A neutral niobium vacancy (V_{Nb}) (site 4 of 4) in Nb4MoS10 in R3m, rhombohedral (45 atoms/cell) was studied in r²SCAN+D3(BJ)-ATM, where its N(E) within ~0.4 eV of EF equals 0.472 states/eV per atom. Within optB86b-vdW, ZrGe2 in P6222 is found to have a N(E) within ~0.4 eV of EF of 0.455 states/eV per atom. Sc3PdNi2 in P4/mmm, tetragonal was studied in r²SCAN+rVV10, where its N(E) within ~0.4 eV of EF equals 0.631 states/eV per atom. Within r²SCAN+rVV10, a neutral calcium-on-lanthanum antisite (Ca_{La}) in CaLa2Cu2Al7 in C2/m, monoclinic (36 atoms/cell) is found to have a N(E) within ~0.4 eV of EF of 0.390 states/eV per atom. Within r²SCAN+SOC, Hg substituting for Tl in TlPdF3 in Pm-3m (1 in 8) is found to have a N(E) within ~0.4 eV of EF of 0.314 states/eV per atom. Within r2SCAN meta-GGA, NiCu4 in I4/mmm, tetragonal is found to have a N(E) within ~0.4 eV of EF of 0.586 states/eV per atom. Within r²SCAN+D3(BJ), a neutral selenium vacancy (V_{Se}) (site 2 of 9) in Ta2Sn3SSe9 in P3m1, trigonal (45 atoms/cell) is found to have a N(E) within ~0.4 eV of EF of 0.269 states/eV per atom. Within vdW-DF3-opt1, chlorine at the tellurium position (Cl_{Te}) (site 1 of 2) in Y8PtP3Te4 in R-3m, rhombohedral (25% Cl doping) is found to have a N(E) within ~0.4 eV of EF of 0.566 states/eV per atom. Iron at the copper position (Fe_{Cu}) in SrCuGe in P-6m2, hexagonal (1 in every 8 substituted) was studied in N12 (remark: doubtful), where its N(E) within ~0.4 eV of EF equals 0.630 states/eV per atom. Au2SiSb5Se6 in Cm, monoclinic (well-separated dopants) was studied in DFT (PBEsol), where its N(E) within ~0.4 eV of EF equals 0.344 states/eV per atom. As measured, CrN (Fm-3m) has an ordered moment of 2.4 μB (for Cr, in the orthorhombic phase below the Néel point, by neutron diffraction). cubic CrN was studied in HLE17 (remark: not the ground state), where its N(E) within ~0.4 eV of EF equals 0.331 states/eV per atom, its spin polarization near the Fermi level equals 84.10 % and its largest single-site spin moment (m_max) equals 3.016 μB. Within WC, kotulskite (PdTe) in P63/mmc, hexagonal is found to have a N(E) within ~0.4 eV of EF of 0.503 states/eV per atom.